Simulation summary

| Compound | Space group | Case | Functional | Remark | Result | experimental value |
|---|---|---|---|---|---|---|
| Sn3SeS3Te2 | P3m1 | - | vdW-DF3-opt2 | - | D(E) averaged from about 0.2 eV below to about 0.2 eV above E$_{F}$ 0.269 states/eV per atom | - |
| rhombohedral Cd$_{4}$MgSTe$_{4}$ | R3m, no. 160 | - | PET-OMAD-S (machine-learned potential) | without LO-TO splitting | highest phonon wavenumber at q = 0 (without LO–TO splitting) 273 cm⁻¹ | - |
| ZrTiPd2Si2 | P-4m2 | P-4m2 order with 33% unlike pairs | MVS | - | D(E) averaged from about 0.4 eV below to about 0.4 eV above E$_{F}$ 0.684 states/eV per atom | - |
| triclinic C$_{24}$H$_{18}$N$_{6}$ | P$\bar{1}$, no. 2 | - | PET-OMat-S+D3(BJ) (machine-learned potential) | - | mean atomic volume 10 Å³/atom | volume = 10.20 Å³/atom (298 K, diffraction) |
| orthorhombic Au$_{3}$AgIn$_{3}$Bi$_{2}$ | C222$_{1}$, no. 20 | - | PBEsol | - | ΔH$_{f}$ -0.1 eV atom⁻¹ | - |
| tetragonal strontium metatantalate | P4/mmm, no. 123 | -1% (001) biaxial strain | PBEsol | doubtful | effective mass of electrons 0.39 m₀ | - |
| karrooite (MgTi2O5) | Cmcm | -1.6% biaxial strain in the (010) plane | rigid-ion Morse (force field) | - | mean atomic volume 11 Å³/atom | unstrained MgTi2O5 (Cmcm): volume = 11.37 Å³/atom (diffraction) |
| rhombohedral MgHgSe$_{2}$ | R3m, no. 160 | - | revTPSS | - | effective mass of electrons 0.05 m₀ | - |
| orthorhombic In$_{2}$ZnN | Cmcm, no. 63 | uniaxial strain ∥ [100]: -3% | r2SCAN | - | maximum distance from In to its first-shell neighbors 2.687 Å; strain averaged over the two transverse directions 0.788 % | - |
| tetragonal GdMnSi | P4/nmm, no. 129 | -0.5% (100) biaxial strain | PBEsol | - | net magnetic moment μ 3.1 μB/atom | unstrained GdMnSi (PbFCl type, P4/nmm): saturation moment per atom = 1.7 μB (77 K, magnetisation) |
| normal spinel iron orthotitanate | - | - | PBEsol | - | net magnetic moment μ 1.1 μB/atom | saturation moment per atom = 0.029 μB (ulvöspinel, in a saturating field, approximate; weak net moment of a nominal antiferromagnet) |
| tetragonal YFe$_{2}$C$_{2}$ | I4/mmm, no. 139 | - | PET-OMat-S (machine-learned potential) | - | ΔH$_{f}$ -0.3 eV atom⁻¹ | - |
| orthorhombic Al$_{4}$Se$_{4}$TeS | Pmm2, no. 25 | - | PBEsol | - | orientationally averaged effective hole mass (harmonic average) 1.446 m₀ | - |
| orthorhombic GeCl$_{2}$F$_{3}$I | Cmce, no. 64 | under 0.5 GPa pressure | rVV10 | - | effective mass of electrons 0.81 m₀ | - |
| cyclododecasulfur (sulphur) | - | +0.8% (010) biaxial strain | rev-vdW-DF2 | - | mean atomic volume 26 Å³/atom | unstrained S (Pnnm): volume = 26.05 Å³/atom (diffraction) |
| monoclinic K$_{2}$PdHg$_{2}$Cl$_{8}$ | C2/m, no. 12 | +3% biaxial strain parallel to (100), zero out-of-plane strain | LDA | doubtful: it relaxed to a cell whose proportions differ from the given one's by over 8% | effective mass of electrons 2.04 m₀ | - |